| crystal | space group | case | lab value | method | remark | CBM depth below vacuum [eV] |
|---|---|---|---|---|---|---|
| Ba1 Se2 | C2/c, No. 15 | (0 1 0) face, 4.8-Å-thick slab | - | HSE06@PBE | - | 3.59 |
| Be1 S2 Se1 Zn2 | Imm2, No. 44 | (0 1 0) face, 5.6-Å-thick slab | - | r²SCAN | - | 3.19 |
| wurtzite GaN | P63mc | (10-10) surface, 8.3 Å film | electron affinity = 4.06 eV ((10-10) face, scanning tunnelling spectroscopy in vacuum) | vdW-DF-cx | - | 3.97 |
| Hf1 O4 Sn1 | P21/m, No. 11 | (0 1 0) face, 3.4-Å-thick slab | - | PBEsol | - | 4.97 |
| Ge1 O4 Si1 | Pmn21, No. 31 | (1 0 0) face, 5.5-Å-thick slab | - | PBE+D3(BJ) | - | 4.91 |
| polar orthorhombic HfO2 | Pca21, No. 29 | (1 0 0) face, 7.8-Å-thick slab | HfO2 (phase not stated): electron affinity = 2.5 eV | SCAN | - | 2.94 |
| S8 Sn1 Ti2 Zr1 | P2, No. 3 | atomically thin sheet, 2-layer slab | - | HSE06 | doubtful: the cells may differ in a second way, such as a distortion that only some of them made, so their differences needn't come from the stated change | 5.76 |
| Ag1 As1 Bi1 I1 | R3m, No. 160 | (11-20) face, 12.5-Å-thick slab | - | PBEsol | doubtful: the cells may differ in a second way, such as a distortion that only some of them made, so their differences needn't come from the stated change | 4.16 |
| Ga3P2As | Cmc21 | (110) surface, 7.6 Å film | - | PBEsol | - | 3.80 |
| Hg1 Se2 Zn1 | P3m1, No. 156 | (11-20) face, 8.3-Å-thick slab | - | HSE06 | - | 4.07 |
| Al2 Se1 Te1 | R3m, No. 160 | atomically thin sheet, 2-layer slab | - | vdW-DF-cx | - | 4.01 |
| C2 Ge1 Si3 | C2221, No. 20 | (1 1 0) face, 4.5-Å-thick slab | - | HSE06@PBE | doubtful: the step to a band edge, which was taken from another method's bands, may not hold here | 4.20 |
| α-SnS | Pnma | sheet, 1 layer | SnS (Pnma): electron affinity = 3.65 eV (single crystal, 300 K, XPS and IPES) | LDA | - | 3.51 |
| hexagonal CsCdBr3 | - | (10-10) face, 19.8-Å-thick slab | - | r²SCAN | - | 2.43 |
| ZrSiO4 | - | (001) film, about 13 Å thick, with Se for the outermost O | - | PBEsol | - | 4.35 |
| HgZnO2 | P3m1 | (11-20) surface, 5.1 Å film | - | r2SCAN+D4 | - | 4.42 |
| Cd6 S3 Se2 Te1 | P31m, No. 157 | (10-10) face, 6.5-Å-thick slab | - | PBE | - | 4.02 |
| chalcopyrite-type ZnGeP2 | - | (1 1 0) face, 7.8-Å-thick slab | ZnGeP2 (I-42d): electron affinity = 3.58 eV | PBE | - | 4.61 |
| Bi-I | - | (11-20) face, 6.8-Å-thick slab | - | LDA | - | 4.36 |
| Bi2 In1 S2 Sb1 Te4 | - | substitutional zirconium on the bismuth site (ZrBi) (site 2 of 2) in a sheet, 1 of 4 replaced | - | r2SCAN+rVV10 | doubtful | 4.85 |
| Ru2 S1 Sb2 Te1 | P21, No. 4 | (1 0 0) face, 11.9-Å-thick slab | - | LAK | - | 4.63 |
| Ga1 In1 Se2 | R3m, No. 160 | atomically thin sheet, 4-layer slab | - | r2SCAN+D3(BJ) | doubtful | 4.96 |
| Pb2 S1 Se1 | P4/mmm, No. 123 | (1 1 0) face, 6.0-Å-thick slab | - | PBEsol | - | 3.12 |
| Ta2AsP | Imm2 | (010) surface, 3.4 Å film | - | PBE | - | 4.74 |